formula & symmetry & system & theory & remark & result & experimental value \\
\hline
Sr$_2$MgReO$_6$ & #225 & - & DFT-PBE & - & unit-cell parameter a 7.957 Å; ρ 6.351 g cm⁻³; mean nearest-neighbour distance 2.115 Å; shortest Re–neighbor distance in the first coordination shell 1.924 Å; longest Re bond length in the first coordination shell 1.924 Å & - \\
thenardite (Na$_2$SO$_4$) & - & - & DFT-PBEsol & - & unit-cell parameter a 5.871 Å; lattice parameter b 9.789 Å; c 12.31 Å; ρ 2.666 g cm⁻³; mean nearest-neighbour distance 1.730 Å & a = 5.868, b = 9.829, c = 12.302 Å (diffraction, on the paper's own axes), density = 2.698 g/cm³ (given as specific gravity) \\
BaSrTi$_2$O$_6$ & #25 & -0.5% isotropic strain within the (100) plane & DFT-PBEsol & doubtful: the cells may differ in a second way, such as a distortion that only some of them made, so their differences needn't come from the stated change & unit-cell parameter a 3.969 Å; ρ 5.628 g cm⁻³; mean nearest-neighbour distance 2.064 Å; shortest O–neighbor distance in the first coordination shell 1.879 Å; longest O bond length in the first coordination shell 2.094 Å; strain component in the direction normal to (100) 0.925 % & - \\
HfTaTi$_2$Si$_4$ & #25 & - & DFT-r2SCAN & - & unit-cell parameter a 3.645 Å; lattice parameter b 7.428 Å; c 4.657 Å; ρ 7.474 g cm⁻³; mean nearest-neighbour distance 2.591 Å & - \\
NbMoN2 & P63/mmc & +1.6% uniaxial strain along [0001] & DFT-PBE & - & unit-cell parameter a 2.879 Å; c 11.76 Å; ρ 8.528 g cm⁻³; mean nearest-neighbour distance 2.190 Å; shortest Mo–neighbor distance in the first coordination shell 2.159 Å; longest Mo bond length in the first coordination shell 2.159 Å & - \\
B$_2$NP & #156 & uniaxial strain ∥ [0001]: +2% & DFT-PBEsol & - & unit-cell parameter a 2.869 Å; c 4.950 Å; ρ 3.135 g cm⁻³; mean nearest-neighbour distance 1.701 Å; shortest P–neighbor distance in the first coordination shell 1.850 Å; longest P bond length in the first coordination shell 2.017 Å & - \\
Be3Cd2Zn2Se7 & R3m & - & DFT-PBEsol & - & unit-cell parameter a 3.904 Å; c 68.44 Å; ρ 5.158 g cm⁻³; mean nearest-neighbour distance 2.331 Å & - \\
BaAgBi & #194 & at 1 GPa & DFT-r2SCAN & - & unit-cell parameter a 4.954 Å; c 9.199 Å; ρ 7.715 g cm⁻³; mean nearest-neighbour distance 3.130 Å & BaAgBi (P63/mmc) at ambient pressure: a = 4.942, c = 9.125 Å (293 K, diffraction) \\
Nb$_2$O$_5$ & #55 & -0.75% isotropic strain within the (001) plane & DFT-PBE & - & unit-cell parameter a 5.696 Å; lattice parameter b 12.05 Å; c 3.580 Å; ρ 3.593 g cm⁻³; mean nearest-neighbour distance 1.854 Å; shortest Nb–neighbor distance in the first coordination shell 1.798 Å & unstrained Nb2O5 (monoclinic): density = 4.6 g/cm³ \\
beta-Zr & #229 & at 1 GPa & DFT-r2SCAN & - & unit-cell parameter a 3.566 Å; ρ 6.679 g cm⁻³; mean nearest-neighbour distance 3.089 Å; shortest Zr–neighbor distance in the first coordination shell 3.089 Å; longest Zr bond length in the first coordination shell 3.089 Å; change in cell volume -1.101 % & Zr (BCC, Im-3m) at ambient pressure: a = 3.609 Å (above 862 C); Zr (β, bcc, Im-3m) at ambient pressure: density = 6.47 g/cm³ (high-temperature phase, actual measurement temperature unclear) \\
Pb$_3$HfTi$_2$O$_9$ & #164 & - & DFT-PBE & - & unit-cell parameter a 5.697 Å; c 7.050 Å; ρ 8.714 g cm⁻³; mean nearest-neighbour distance 2.112 Å & - \\
MgPb$_2$S$_2$Se & #44 & +0.5% isotropic strain within the (100) plane & DFT-PBE & - & unit-cell parameter a 4.032 Å; lattice parameter b 5.994 Å; c 12.57 Å; ρ 6.358 g cm⁻³; mean nearest-neighbour distance 2.779 Å; shortest Pb–neighbor distance in the first coordination shell 2.879 Å & - \\
NaNO2 & Imm2 & -1% uniaxial strain along [010] & DFT-PBE & - & unit-cell parameter a 3.662 Å; lattice parameter b 5.420 Å; c 5.616 Å; ρ 2.056 g cm⁻³; mean nearest-neighbour distance 1.581 Å; shortest N–neighbor distance in the first coordination shell 1.273 Å & NaNO2 (Imm2): a = 3.665, b = 5.358, c = 5.67 Å (diffraction, on the paper's own axes); unstrained NaNO2 (β, Imm2): density = 2.168 g/cm³ (298 K) \\
MnCo$_2$P$_2$O$_8$ & #14 & - & PBE+U & - & unit-cell parameter a 5.248 Å; lattice parameter b 6.665 Å; c 9.905 Å; β angle of the conventional unit cell 117.0 degrees & - \\
rock-salt RbCl & - & at 4.5 GPa & DFT-r2SCAN & - & unit-cell parameter a 6.243 Å; ρ 3.301 g cm⁻³; mean nearest-neighbour distance 3.121 Å; shortest Cl–neighbor distance in the first coordination shell 3.121 Å; longest Cl bond length in the first coordination shell 3.121 Å; change in cell volume -15.79 % & RbCl (NaCl type, Fm-3m) at ambient pressure: a = 6.53 Å; RbCl (cubic, Fm-3m) at ambient pressure: density = 2.76 g/cm³ (298 K) \\
HgPbO3 & R32 & -2% biaxial strain in the (0001) plane & DFT-r2SCAN & - & unit-cell parameter a 5.725 Å; c 15.26 Å; ρ 10.48 g cm⁻³; mean nearest-neighbour distance 2.197 Å; shortest Hg–neighbor distance in the first coordination shell 2.238 Å; longest Hg bond length in the first coordination shell 2.238 Å & - \\
Mg2Cd2HgS5 & R3m & -2.25% uniaxial strain along [0001] & DFT-PBEsol & - & unit-cell parameter a 4.115 Å; c 48.69 Å; ρ 4.424 g cm⁻³; mean nearest-neighbour distance 2.475 Å; shortest S–neighbor distance in the first coordination shell 2.427 Å; longest S bond length in the first coordination shell 2.536 Å & - \\
BiSbTe$_3$ & #160 & - & DFT-r2SCAN & - & unit-cell parameter a 4.388 Å; c 29.90 Å; ρ 7.130 g cm⁻³; mean nearest-neighbour distance 3.068 Å & - \\
Pb$_2$SSe & #12 & - & DFT-r2SCAN & - & unit-cell parameter a 14.26 Å; lattice parameter b 4.296 Å; c 7.439 Å; ρ 7.778 g cm⁻³; mean nearest-neighbour distance 3.018 Å; β angle of the conventional unit cell 99.99 degrees & - \\
MgGePb$_2$N$_4$ & #5 & - & DFT-PBEsol & - & unit-cell parameter a 7.294 Å; lattice parameter b 9.091 Å; c 5.170 Å; ρ 7.748 g cm⁻³; mean nearest-neighbour distance 2.025 Å & - \\
Ni7Al2Ga2 & P-6m2 & -1% biaxial strain in the (0001) plane & DFT-PBE & - & unit-cell parameter a 3.969 Å; c 9.902 Å; ρ 7.428 g cm⁻³; mean nearest-neighbour distance 2.369 Å; shortest Ni–neighbor distance in the first coordination shell 2.291 Å; longest Ni bond length in the first coordination shell 2.690 Å & - \\
Sn$_2$GeTe$_3$ & #164 & - & DFT-PBE & - & unit-cell parameter a 4.421 Å; c 10.88 Å; ρ 6.246 g cm⁻³; mean nearest-neighbour distance 3.108 Å & - \\
Cu2MnSn & Ama2 & +0.5% uniaxial strain along [100] & DFT-PBEsol & not the ground state & unit-cell parameter a 4.284 Å; lattice parameter b 9.441 Å; c 5.534 Å; ρ 8.925 g cm⁻³; mean nearest-neighbour distance 2.597 Å; shortest Cu–neighbor distance in the first coordination shell 2.547 Å & - \\
ZrPtS$_2$Se$_2$ & #164 & - & PBE+D3(BJ) & - & unit-cell parameter a 3.660 Å; c 21.71 Å; ρ 6.704 g cm⁻³; mean nearest-neighbour distance 2.533 Å; shortest Se–neighbor distance in the first coordination shell 2.490 Å; longest Se bond length in the first coordination shell 2.675 Å & - \\
TiTaRuCo & #99 & - & DFT-PBE & - & unit-cell parameter a 3.080 Å; c 6.178 Å; ρ 11.02 g cm⁻³; mean nearest-neighbour distance 2.645 Å & - \\
Fe$_2$Pt$_3$Ni$_3$ & #115 & - & DFT-PBEsol & - & unit-cell parameter a 3.677 Å; c 7.444 Å; ρ 14.41 g cm⁻³; mean nearest-neighbour distance 2.569 Å; shortest Pt–neighbor distance in the first coordination shell 2.552 Å; longest Pt bond length in the first coordination shell 2.681 Å & - \\
WSiGe & P3212 & -0.75% uniaxial strain along [0001] & DFT-r2SCAN & - & unit-cell parameter a 4.701 Å; c 6.650 Å; ρ 11.14 g cm⁻³; mean nearest-neighbour distance 2.593 Å; shortest W–neighbor distance in the first coordination shell 2.595 Å; longest W bond length in the first coordination shell 2.755 Å & - \\
NaEuZn$_2$ & #123 & - & DFT-PBE & - & unit-cell parameter a 3.675 Å; c 7.393 Å; ρ 5.083 g cm⁻³; mean nearest-neighbour distance 3.186 Å; shortest Zn–neighbor distance in the first coordination shell 3.183 Å; longest Zn bond length in the first coordination shell 3.196 Å & - \\
IrRhCo$_8$ & #156 & +0.75% isotropic strain within the (0001) plane & DFT-PBE & - & unit-cell parameter a 2.606 Å; c 20.27 Å; ρ 10.67 g cm⁻³; mean nearest-neighbour distance 2.504 Å; shortest Ir–neighbor distance in the first coordination shell 2.606 Å; longest Ir bond length in the first coordination shell 2.621 Å & - \\
SnS$_2$O$_6$ & #205 & - & DFT-PBE & - & unit-cell parameter a 8.114 Å; ρ 3.467 g cm⁻³; mean nearest-neighbour distance 1.623 Å & - \\
orthorhombic ZnSb & #61 & uniaxial strain ∥ [100]: -1% & DFT-r2SCAN & - & unit-cell parameter a 6.155 Å; lattice parameter b 7.752 Å; c 8.158 Å; ρ 6.387 g cm⁻³; mean nearest-neighbour distance 2.662 Å; shortest Zn–neighbor distance in the first coordination shell 2.660 Å & ZnSb (orthorhombic ZnSb, Pbca): a = 6.162 Å (single crystal, 9 K, single-crystal XRD, on the paper's own axes); unstrained ZnSb (Pbca): density = 6.41 g/cm³ \\
MnPTe3 & C2/m & -2% biaxial strain in the (001) plane & rev-vdW-DF2 & - & unit-cell parameter a 7.170 Å; lattice parameter b 10.94 Å; c 6.996 Å; ρ 6.063 g cm⁻³; mean nearest-neighbour distance 2.481 Å; shortest P–neighbor distance in the first coordination shell 2.190 Å & - \\